DFT results

Compound, Space group, Theory, Remark, Result, measured
K2IBr, "P4/mmm, tetragonal", PBE, -, VRH shear modulus G 5.42 GPa; aggregate Young's modulus Y (VRH) 14.41 GPa; elastic stiffness c11 36.03 GPa; elastic stiffness c12 3.02 GPa; elastic stiffness c13 3.52 GPa, -
fcc Ni, -, PET-OMat-S (machine-learned potential), -, VRH shear modulus G 93.11 GPa; aggregate Young's modulus Y (VRH) 242.9 GPa; elastic stiffness c11 283.6 GPa; elastic stiffness c12 168.2 GPa; elastic stiffness c44 128.3 GPa; Poisson's ratio (Hill) 0.304, "shear modulus = 78 GPa (approximate value), Young's modulus = 210 GPa (approximate), C11 = 261 GPa, C12 = 155 GPa (single crystal, mean of published measurements), C44 = 124 GPa (single crystal, resonant frequency in saturating field), Poisson's ratio = 0.3 (fcc)"
Sr2PbTiO6, P4/mmm, MACE-MPA-0 (machine-learned potential), -, VRH shear modulus G 72.23 GPa; aggregate Young's modulus Y (VRH) 184.2 GPa; elastic stiffness c11 235.1 GPa; elastic stiffness c12 97.94 GPa; elastic stiffness c13 78.80 GPa; elastic stiffness c33 244.7 GPa, -
CaCo2PAs, "I4mm, tetragonal", MACE-MPA-0 (machine-learned potential), doubtful: it relaxed to a cell whose proportions differ from the given one's by over 8%, VRH shear modulus G 27.86 GPa; aggregate Young's modulus Y (VRH) 72.38 GPa; elastic stiffness c11 167.6 GPa; elastic stiffness c12 66.40 GPa; elastic stiffness c13 57.22 GPa; elastic stiffness c33 42.62 GPa, -